Calculated properties

Formula	Symmetry	System	Functional	Result	experiment
I6 K2 Sn1	I4/m	-	r²SCAN+rVV10	calculated band gap 0.97 eV	-
O3 Sb1 Tl1	R-3	-	r²SCAN	formation energy -1.40 eV/atom	-
Ag1 As1 Br2 Hg2	P2_1	-	r²SCAN	hole mass in the heaviest direction 14.36 mₑ; holes' distance to the next band at their edge 0.08 eV; electrons' least distance to the next band, among the states near their edge 1.35 eV; holes' least distance to the next band, among the states near their edge 0.00 eV; distance from the electrons' edge to the other spin's 0.00 eV; distance from the holes' edge to the other spin's 0.00 eV	-
perovskite-type rubidium niobate	Amm2	-	r²SCAN	volume 13.8 Å³/atom	volume = 13.63 Å³/atom (300 K, diffraction)
Ir1 Zr3	I-42m	-	r²SCAN+rVV10	spin polarisation of the current, negative for the minority spin -4 %; root-mean-square Fermi velocity 1.84 10⁵ m/s; lowest plasma frequency of any direction 1.92 eV; resistivity times mean free path 23.3 10⁻¹⁶ Ω m²; resistivity times mean free path, along the best axis 18.8 10⁻¹⁶ Ω m²; resistivity times mean free path, along the worst axis 26.6 10⁻¹⁶ Ω m²	-
Nb4AsPTe4	P-3m1	-	r²SCAN+rVV10	magnetic moment 0.00 μB/atom	-
B4 Mg1 Tc1	Pbam	-	r²SCAN	formation energy -0.26 eV/atom	-
Hg1 Na1 Sn1	P6_3/mmc	-	r²SCAN+rVV10	magnetic moment 0.00 μB/atom	-
Al5 Mo1	R-3c	-	r²SCAN	root-mean-square Fermi velocity 6.07 10⁵ m/s	-
CaMgOsH6	F-43m	-	r²SCAN	density 5.18 g/cm³; energy above competing phases 21 meV/atom; cohesive energy 3.41 eV/atom	-
Li2MgSb	Fm-3m	-	r²SCAN	formation energy -0.42 eV/atom	-
Hg1 Lu1 Rb1 Se3	Cmcm	-	r²SCAN+rVV10	magnetic moment 0.00 μB/atom	-
NaIO3	Pnma	temperature: 300	Boltzmann equation in PET-MAD, on a structure that the potential relaxed and DFT didn't	mean lattice thermal conductivity at 300 K by the Boltzmann equation in a learned potential 1.77 W/(m K); lattice thermal conductivity in its best direction at 300 K by the Boltzmann equation in a learned potential 1.91 W/(m K); lattice thermal conductivity in its worst direction at 300 K by the Boltzmann equation in a learned potential 1.65 W/(m K); ratio of the best direction's lattice thermal conductivity to the worst's at 300 K by the Boltzmann equation in a learned potential 1.15; mean lattice thermal conductivity with one isotope of each element at 300 K by the Boltzmann equation in a learned potential 1.77 W/(m K); mean width of the phonons, as a share of their frequency, at 300 K by the Boltzmann equation in a learned potential 3.6 %	-
Au2 Ba2 Tl1	P4/mbm	-	r²SCAN	formation energy -0.70 eV/atom	-
Ac1 Ni2	P6/mmm	-	r²SCAN	magnetic moment 0.00 μB/atom	-
Al3 B4 Li3 O12	I-43d	-	PBEsol, of the electrons alone, at long wavelengths	refractive index 1.520; birefringence 0.000	-